| Formula | Symmetry | System | Method | Remark | Result | expt. |
|---|---|---|---|---|---|---|
| tetragonal ZnMgS₂ | P4/mmm | - | r2SCAN+D4 | - | formation energy per atom -1.24 eV per atom | - |
| monoclinic Ti₂Ni₃ | C2/m | at the lattice parameters of Ti₂Pt₃ | EAM (force field) | without LO-TO splitting | maximum zone-center phonon frequency (no LO-TO splitting) 242 cm^-1 | - |
| beta-MnB | - | (100) biaxial strain, ε = +2% | optB88-vdW | - | magnetic moment per atom 0.93 μB per atom | unstrained MnB (FeB type, Pnma): saturation moment per atom 0.915 μB |
| tetragonal YZnSn₂ | P4/nmm | - | DFT-LDA | - | volume per atom 21.8 Å³ per atom | - |
| FrScS2 | P63/mmc | - | SG4 | - | formation energy per atom -1.62 eV per atom | - |
| rhombohedral Sr₂ScTaO₆ | R3̄ | - | GGA-PBEsol | - | formation energy per atom -3.29 eV per atom | - |
| FeSi-type RuSi | - | - | HISS | - | calculated energy gap 0.99 eV | band gap 0.31 eV (activated resistivity) |
| tetragonal Hf₈CuRuRh₂ | I4/mmm | - | PET-MAD-S 1.6 (machine-learned potential) | without LO-TO splitting | maximum zone-center phonon frequency (no LO-TO splitting) 168 cm^-1 | - |
| rhombohedral KNa₄Br₅ | R3̄m | - | GGA-PBEsol | without LO-TO splitting | maximum zone-center phonon frequency (no LO-TO splitting) 194 cm^-1 | - |
| TiV3NiZn | I4/mmm | - | HSE06 hybrid DFT | - | calculated energy gap 0.00 eV | - |
| orthorhombic HfPd₅ | Cmmm | - | HSE06 hybrid DFT | - | volume per atom 15.6 Å³ per atom | - |
| tetragonal ZrVSb | I4/mmm | - | GGA-PBEsol | - | mean density of states in a window of roughly ±0.2 eV centred on EF 0.634 states/eV per atom; Voigt–Reuss–Hill shear modulus 50.55 GPa; modulus of elasticity (Hill average) 135.2 GPa; single-crystal elastic constant C11 166.1 GPa; single-crystal elastic constant C12 119.0 GPa; single-crystal elastic constant C13 112.3 GPa | - |
| rhombohedral Cs₄BeAs₂ | R3̄m | - | v2-sregTM | - | calculated minimum direct band gap 1.136 eV | - |
| 2H-BaNiO₃ | - | -3% strain along [0001], no Poisson relaxation | r2SCAN+rVV10 | - | E_strained − E_unstrained 10.98 meV atom⁻¹; applied uniaxial stress (σ > 0 for tension) -9.280 GPa | - |
| tetragonal CaCo₂Si₂ | I4/mmm | (001) biaxial strain, ε = -2.4% | HSE06 hybrid DFT | without LO-TO splitting | maximum zone-center phonon frequency (no LO-TO splitting) 436 cm^-1 | - |
| orthorhombic NbZr₂C | Cmcm | - | PET-OMat-S (machine-learned potential) | - | volume per atom 16.7 Å³ per atom | - |